First-principles data

Formula & Symmetry & Case & Theory & Remark & Result & measured \\
\hline
TiS2 & P63/mmc & - & r2SCAN+D3(BJ) & - & average volume per atom 19 Å³ per atom & TiS2 (C2/m): volume = 39.12 Å³/atom (diffraction) \\
GdZr$_{2}$Pd$_{2}$ & I4/mmm & - & PET-OMat-S (machine-learned potential) & - & elastic stiffness coefficient c$_{44}$ 26.40 GPa; maximum zone-centre vibrational frequency of the computational cell 208.8 1/cm; Poisson's ratio (Hill) 0.352; aggregate compressional wave velocity V$_{P}$ 4.201 km s⁻¹; v$_{t}$ (polycrystal) 2.005 km s⁻¹; Debye temperature derived from elastic moduli 235.9 K & - \\
Zr$_{3}$In & Pm-3n & - & PET-OMAD-S (machine-learned potential) & - & average volume per atom 22 Å³ per atom & Zr3In (Pm-3m): volume = 22.18 Å³/atom (diffraction) \\
MnFeNi$_{4}$GaSi & P4/mmm & 1 + 1 superlattice & HSE06 & - & density of electronic states g(E) within roughly 0.4 eV on either side of the Fermi level 0.264 states/eV per atom; spin polarisation near the Fermi level 1.64 %; largest single-site spin moment (m$_{max}$) 3.905 μB & - \\
MgHf$_{2}$ & R-3m & - & PET-MAD-S 1.6 (machine-learned potential) & - & incompressibility 69 GPa & - \\
Ca$_{2}$Ir$_{2}$In & Immm & - & vdW-DF-C09 & - & calculated band gap 0.0 eV & - \\
Ni$_{3}$Cd & P6$_{3}$/mmc & - & PBEsol & - & ΔE$_{f}$ 0.1 eV per atom & - \\
Pd$_{5}$Sn & Cmmm & - & rMS-RPBEl & - & density of electronic states g(E) within roughly 0.4 eV on either side of the Fermi level 0.770 states/eV per atom & - \\
TaNbPd$_{2}$ & Pccm & 2 + 2 superlattice & r2SCAN & - & average distance from Nb to its 14 nearest neighbors 2.983 Å & - \\
InGaSSe2 & - & sheet, two layers, turned 180°, Se over In & LAK & doubtful: the k-mesh, or the interpolation on it, may be too coarse & work function φ 3.7 eV & - \\
AlAg & P-3m1 & 2 + 2 superlattice & HSE06 & - & calculated band gap 0.0 eV & - \\
Te$_{2}$As$_{2}$S & - & two-dimensional (2D) nanosheet & rVV10 & - & E$_{vac}$ − E$_{CBM}$ 4.3 eV & - \\
Fe$_{2}$CoPt$_{2}$Ni & P4mm & - & PBEsol & - & density of electronic states g(E) within roughly 0.4 eV on either side of the Fermi level 1.019 states/eV per atom; spin polarisation near the Fermi level -55.79 %; largest single-site spin moment (m$_{max}$) 2.853 μB & - \\
Cu$_{2}$C$_{2}$N$_{2}$SeS & P3m1 & 2 + 2 superlattice & HSE06 & - & calculated band gap 3.0 eV & - \\
Ti$_{2}$GaZn$_{3}$ & R-3m & - & OFR2 & doubtful: it includes the strain energy of another functional's geometry & ΔE$_{f}$ -0.3 eV per atom & - \\
IrRhSi$_{2}$ & Pmn2$_{1}$ & 2 + 2 superlattice & PET-OMat-S (machine-learned potential) & - & incompressibility 201 GPa & - \\
VCrPt$_{2}$ & P4/mmm & 1 + 1 superlattice & RPA@PBEsol & doubtful: it includes the strain energy of another functional's geometry & ΔE$_{f}$ -0.4 eV per atom & - \\
AlInB$_{4}$ & Pmmm & 1 + 1 superlattice & HSE06 & - & average volume per atom 10 Å³ per atom & - \\
ZrNbC & P3m1 & 1 + 1 superlattice & r2SCAN & - & density of electronic states g(E) within roughly 0.4 eV on either side of the Fermi level 0.759 states/eV per atom & - \\
TaZrInGa & P4mm & - & PBEsol & - & elastic stiffness coefficient c$_{33}$ 202.8 GPa; elastic stiffness coefficient c$_{44}$ 86.93 GPa; maximum zone-centre vibrational frequency of the computational cell 233.3 1/cm; Poisson's ratio (Hill) 0.321; aggregate compressional wave velocity V$_{P}$ 4.450 km s⁻¹; v$_{t}$ (polycrystal) 2.286 km s⁻¹ & - \\
AgCuAuI$_{2}$Br$_{2}$ & C2 & 1 + 1 superlattice & r2SCAN & - & D$_{calc}$ 6.029 g/cm3; average nearest-neighbor distance 2.534 Å; lattice parameter a 8.591 Å; cell length b 11.57 Å; unit-cell edge length c 6.006 Å; ∠(a, c) of the conventional cell 133.8 degrees & - \\
Hf$_{3}$Zr$_{3}$FeSe$_{2}$ & P31m & 2 + 2 superlattice & HSE06 & - & average volume per atom 19 Å³ per atom & - \\
RhPt$_{2}$ & I4/mmm & - & PBEsol & - & density of electronic states g(E) within roughly 0.4 eV on either side of the Fermi level 1.619 states/eV per atom & - \\
AgAuCu$_{2}$Co$_{2}$Sn$_{2}$ & Pmmm & 2 + 2 superlattice & HISS & doubtful: the cell isn't fully relaxed & calculated band gap 0.0 eV & - \\
LiSmTeSe & R3m & 1 + 1 superlattice & PBEsol & - & ΔE$_{f}$ -1.4 eV per atom & - \\
TaCo2Al & Fm-3m & - & RPA@PBEsol & doubtful: it includes the strain energy of another functional's geometry & ΔE$_{f}$ -0.4 eV per atom & - \\
VAg2 & C2/m & - & MS-B86bl & doubtful: it includes the strain energy of another functional's geometry & ΔE$_{f}$ 0.4 eV per atom & - \\
Nb2IrPtSi2 & P21/c & 2 + 2 superlattice & TM & doubtful: it includes the strain energy of another functional's geometry & ΔE$_{f}$ -0.9 eV per atom & - \\
GdAsO4 & I41/amd & - & PET-OMat-S (machine-learned potential) & - & average volume per atom 14 Å³ per atom & - \\
CsNaZn$_{2}$As$_{2}$ & P4mm & - & r2SCAN0 & - & calculated band gap 1.7 eV & - \\
Zn$_{3}$Co & I4/mmm & - & HSE06 & - & average volume per atom 13 Å³ per atom & - \\
Al$_{2}$SeSBrCl & Pm & 2 + 2 superlattice & GW (G0W0 from HSE06) & - & strong optical absorption onset E$_{onset}$ at 10 μm⁻¹ 6.508 eV; reflectance at 589 nm 10.25 %; refractive index at 589 nm 1.942; imaginary refractive index (589 nm) 0.000; refractive index at 193 nm 2.616; imaginary refractive index (193 nm) 0.120 & - \\